DFT results

FeNi (No. 166)
functional: DFT-PBE
N(E) within ~0.2 eV of E$_{F}$: 0.910 states/eV per atom
Fermi-surface average of v$_{F}$: 3.446 10⁵ m/s
spin polarization around the Fermi energy: -61.77 %
largest local magnetic moment (spin contribution): 2.551 Bohr magnetons
experiment: FeNi (alloy, Fm-3m): ordered moment = 2.6 μB (for Fe, neutron diffuse scattering)

AuIn$_{2}$Sb$_{3}$ (No. 44), (010) surface, 7.0 Å film
functional: DFT-PBEsol
N(E) within ~0.2 eV of E$_{F}$: 1.034 states/eV per atom

ordered Hf$_{0.5}$Ti$_{0.5}$N (No. 12), (010) surface, 6.1 Å film
functional: DFT (LDA)
N(E) within ~0.2 eV of E$_{F}$: 0.451 states/eV per atom

B2 AlFe
functional: PBE+rVV10L
N(E) within ~0.2 eV of E$_{F}$: 1.122 states/eV per atom
Fermi-surface average of v$_{F}$: 3.044 10⁵ m/s
spin polarization around the Fermi energy: -76.38 %
largest local magnetic moment (spin contribution): 0.740 Bohr magnetons
experiment: ordered moment = 0 μB (for Fe)

TaSiC$_{2}$ (No. 186), (11$\bar{2}$0) surface, 8.0 Å film
functional: DFT-PBE
N(E) within ~0.2 eV of E$_{F}$: 0.317 states/eV per atom

NiCoSi$_{4}$ (No. 166), (11$\bar{2}$0) surface, 5.7 Å film
functional: DFT-PBE
remark: doubtful
N(E) within ~0.2 eV of E$_{F}$: 0.587 states/eV per atom

CuO, (101) thin film, about 8 Å thick, with S for the outermost O
functional: DFT (LDA)
N(E) within ~0.2 eV of E$_{F}$: 0.541 states/eV per atom
largest local magnetic moment (spin contribution): 0.000 Bohr magnetons

Ti$_{2}$CN (No. 123)
functional: DFT (LDA)
N(E) within ~0.2 eV of E$_{F}$: 0.311 states/eV per atom
Fermi-surface average of v$_{F}$: 6.035 10⁵ m/s

SnTiS$_{2}$Se$_{2}$ (No. 12), ultrathin sheet, 1 layer
functional: optB88-vdW
N(E) within ~0.2 eV of E$_{F}$: 0.223 states/eV per atom

ordered Hf$_{0.5}$Zr$_{0.5}$ (No. 187)
functional: DFT-PBEsol
N(E) within ~0.2 eV of E$_{F}$: 0.925 states/eV per atom
Fermi-surface average of v$_{F}$: 3.109 10⁵ m/s

NbVO$_{4}$ (No. 119), (100) surface, 3.9 Å film
functional: DFT-PBE
N(E) within ~0.2 eV of E$_{F}$: 0.429 states/eV per atom
spin polarization around the Fermi energy: 76.23 %
largest local magnetic moment (spin contribution): 1.475 Bohr magnetons

C49 TiSi$_{2}$ (No. 63), (001) surface, 5.3 Å film
functional: PW91
N(E) within ~0.2 eV of E$_{F}$: 0.514 states/eV per atom

Al$_{4}$Ni$_{3}$ (No. 12), (001) surface, 13.5 Å film
functional: RPBE
N(E) within ~0.2 eV of E$_{F}$: 0.530 states/eV per atom

NbVCO (R3m), (11-20) surface, 9.1 Å film
functional: r2SCAN+rVV10
N(E) within ~0.2 eV of E$_{F}$: 0.580 states/eV per atom

Li2AuP (P63/mmc), (0001) surface, 15.6 Å film
functional: DFT (LDA)
N(E) within ~0.2 eV of E$_{F}$: 0.074 states/eV per atom

In$_{5}$Ag$_{2}$ (No. 12), (100) surface, 10.0 Å film
functional: DFT-PBEsol
remark: doubtful: the cells may differ in a second way, such as a distortion that only some of them made, so their differences needn't come from the stated change
N(E) within ~0.2 eV of E$_{F}$: 0.432 states/eV per atom

CsCl-type LaHg (Pm-3m), (110) surface, 16.6 Å film
functional: DFT (LDA)
N(E) within ~0.2 eV of E$_{F}$: 1.282 states/eV per atom

Cu$_{3}$Ni (No. 166)
functional: DFT-PBEsol
N(E) within ~0.2 eV of E$_{F}$: 0.509 states/eV per atom
Fermi-surface average of v$_{F}$: 5.480 10⁵ m/s

AlSc$_{2}$, (10$\bar{1}$0) thin film, about 13 Å thick, with Mg for the outermost Sc
functional: DFT-PBEsol
N(E) within ~0.2 eV of E$_{F}$: 1.054 states/eV per atom

AlSrGe (No. 187), (11$\bar{2}$0) surface, 12.9 Å film
functional: DFT-PBEsol
N(E) within ~0.2 eV of E$_{F}$: 0.371 states/eV per atom

Pd$_{4}$Se (No. 114)
functional: DFT-PBEsol
N(E) within ~0.2 eV of E$_{F}$: 0.447 states/eV per atom

NiCo$_{2}$FeB$_{2}$ (No. 42), (110) surface, 5.4 Å film
functional: BLYP
N(E) within ~0.2 eV of E$_{F}$: 0.786 states/eV per atom
spin polarization around the Fermi energy: -47.38 %
largest local magnetic moment (spin contribution): 2.699 Bohr magnetons

TiHfC (No. 160), (11$\bar{2}$0) surface, 7.9 Å film
functional: vdW-DF-C09
N(E) within ~0.2 eV of E$_{F}$: 0.839 states/eV per atom

MoW$_{2}$GeSi$_{5}$ (No. 8), (010) surface, 6.8 Å film
functional: DFT-r2SCAN
N(E) within ~0.2 eV of E$_{F}$: 0.660 states/eV per atom

ordered Ta$_{0.5}$Nb$_{0.5}$ (No. 221), (110) surface, 11.6 Å film
functional: WC
N(E) within ~0.2 eV of E$_{F}$: 1.338 states/eV per atom

rock-salt BiLu (No. 225)
functional: DFT-PBE
N(E) within ~0.2 eV of E$_{F}$: 0.144 states/eV per atom

LuMg$_{3}$, (111) thin film, about 10 Å thick, with Li for the outermost Lu
functional: DFT (LDA)
N(E) within ~0.2 eV of E$_{F}$: 0.690 states/eV per atom

CaC2-type LaC$_{2}$
functional: DFT-r2SCAN
N(E) within ~0.2 eV of E$_{F}$: 0.314 states/eV per atom
Fermi-surface average of v$_{F}$: 7.751 10⁵ m/s

YLa (No. 160)
functional: rev-vdW-DF2
N(E) within ~0.2 eV of E$_{F}$: 1.464 states/eV per atom

VHfS$_{4}$ (No. 12)
functional: PBE+D3(BJ)
N(E) within ~0.2 eV of E$_{F}$: 0.473 states/eV per atom
spin polarization around the Fermi energy: 83.77 %
largest local magnetic moment (spin contribution): 0.929 Bohr magnetons

ordered Ga$_{0.2}$Al$_{0.8}$ (No. 12)
functional: DFT-PBEsol
N(E) within ~0.2 eV of E$_{F}$: 0.407 states/eV per atom

Zr$_{2}$HfN$_{3}$ (No. 164)
functional: DFT-r2SCAN
N(E) within ~0.2 eV of E$_{F}$: 0.303 states/eV per atom